tetragonal Mg₃Cu₂P₂S (space group P4/mmm, No. 123) / r2SCAN+D4 / density of electronic states g(E) within roughly 0.2 eV on either side of the Fermi level: 0.430 states/eV per atom
tetragonal Ca₂ZrSnO₆ (space group I4/m, No. 87) / SevenNet-l3i5 (machine-learned potential) / formation energy: -2.69 eV per atom
orthorhombic ordered Cd₀.₅Zn₀.₅SnO₂ (space group Pmm2, No. 25), at 3 GPa / r2SCAN+D3(BJ) / distance from Sn to its farthest first-shell neighbor: 2.166 Å / relative volume variation: -8.364 %
rhombohedral ordered Cd₀.₅Zn₀.₅Te (space group R3m, No. 160) / Stillinger-Weber (force field) (remark: without LO-TO splitting) / ω_max(Γ): 265 cm-1
tetragonal CsRbMgSe₂ (space group P4̄m2, No. 115) / PBEsol / density: 3.852 g/cm^3 / mean nearest-neighbor separation: 3.007 Å / cell parameter a: 4.914 Å / lattice constant c: 7.153 Å / average Rb-site bond length (8 nearest neighbors): 3.423 Å
tetragonal Ca₂BiNbO₆ (space group P4/mmm, No. 123) / SevenNet-l3i5 (machine-learned potential) / formation energy: -2.06 eV per atom
trigonal CrFeAs₂ (space group P3̄m1, No. 164) / WC / density of electronic states g(E) within roughly 0.2 eV on either side of the Fermi level: 0.649 states/eV per atom / mean Fermi velocity ⟨v_F⟩: 3.438 10⁵ m/s / spin polarization near the Fermi level: 39.21 % / largest local spin magnetic moment μ_spin: 2.466 Bohr magnetons
monoclinic La₂YLuO₆ (space group Pm, No. 6) / PBE0 / calculated minimum vertical band gap: 6.498 eV
LaCBr, isolated sheet / PBE / vacuum work function: 4.68 eV
tetragonal ordered PbZr₀.₅Ti₀.₅O₃ (space group P4mm, No. 99), under biaxial strain of -0.8% in the (001) plane / AM05 / calculated minimum vertical band gap: 2.237 eV
SrYCoO4 (space group I4mm) / PBEsol / average volume per atom: 11.6 Å3/atom
tetragonal AuSbO₂ (space group P4mm, No. 99) / PBE / calculated E_gap: 0.00 eV
trigonal RuMoN₂ (space group P3̄m1, No. 164) / PBEsol / formation energy: -0.04 eV per atom
orthorhombic Ti₃Ru₂Al₃ (space group Pmm2, No. 25), uniaxial strain ∥ [100]: -1.6% / r2SCAN / density of electronic states g(E) within roughly 0.2 eV on either side of the Fermi level: 0.635 states/eV per atom / spin polarization near the Fermi level: 1.90 % / largest local spin magnetic moment μ_spin: 0.745 Bohr magnetons
orthorhombic HfTa₂C₃ (space group Cmmm, No. 65) / PET-MAD-S 1.6 (machine-learned potential) / bulk elastic modulus: 246 GPa
rhombohedral GaB₆P₇ (space group R3m, No. 160) / MACE-MPA-0 (machine-learned potential) / average volume per atom: 12.6 Å3/atom
orthorhombic ZrW₃Si₄ (space group Pmm2, No. 25) / rSCAN / calculated E_gap: 0.00 eV
trigonal HfMoN₂ (space group P3̄m1, No. 164) / PBEsol / density: 11.77 g/cm^3 / mean nearest-neighbor separation: 2.206 Å / cell parameter a: 2.925 Å / lattice constant c: 5.758 Å / average Hf-site bond length (6 nearest neighbors): 2.245 Å
fcc Ru / PET-OMat-S (machine-learned potential) / average volume per atom: 13.8 Å3/atom; vs measured: Ru (P63/mmc): volume = 13.55 Å³/atom (diffraction)
rhombohedral LiAlTe₂ (space group R3m, No. 160) / PBEsol / average volume per atom: 29.3 Å3/atom
cubic AlN (space group F4̄3m, No. 216) / PBEsol / bulk elastic modulus: 202 GPa; vs measured: AlN (P63mc): bulk modulus = 211 GPa
tetragonal Ti₃Nb₂Al₁₁ (space group P4mm, No. 99) / PBEsol / density of electronic states g(E) within roughly 0.4 eV on either side of the Fermi level: 0.403 states/eV per atom
cubic V₃Al₂N (space group P4₁32, No. 213) / LAK / density of electronic states g(E) within roughly 0.4 eV on either side of the Fermi level: 0.522 states/eV per atom
rhombohedral Li₂VNbO₆ (space group R3̄, No. 148) / LDA / reciprocal of the direction-averaged inverse hole effective mass: 1.862 mₑ
beta-InSe (space group P63/mmc) / LDA (remark: without LO-TO splitting) / ω_max(Γ): 229 cm-1; vs measured: highest zone-centre phonon = 227 cm⁻¹ (micro-Raman at room temperature)
NaCl-type AgF / SCAN / average volume per atom: 14.7 Å3/atom; vs measured: volume = 14.89 Å³/atom (diffraction)
osbornite (TiN), at 9 GPa / PBE (remark: without LO-TO splitting) / ω_max(Γ): 540 cm-1
ordered In₀.₅Ga₀.₅S, isolated sheet / LDA (remark: without LO-TO splitting) / ω_max(Γ): 341 cm-1
rhombohedral CdAg₄Sb₂ (space group R3̄m, No. 166) / PET-MAD-S 1.6 (machine-learned potential) (remark: without LO-TO splitting) / ω_max(Γ): 137 cm-1
orthorhombic H₂Mg₂SiO₅ (space group Imm2, No. 44), +2% (001) biaxial strain, out-of-plane dimension fixed / PBEsol / calculated E_gap: 4.19 eV
Mg2SiGeO6 (space group R3) / PBE0@PBE / calculated minimum vertical band gap: 7.726 eV
monoclinic CsRbLi₄Cl₆ (space group C2/m, No. 12), +1% (001) biaxial strain, out-of-plane dimension fixed / PBE / reciprocal of the direction-averaged inverse hole effective mass: 1.311 mₑ / strain energy E_s: 0.613 meV/atom / mean in-plane stress σ_∥ (positive = tensile): 0.513 GPa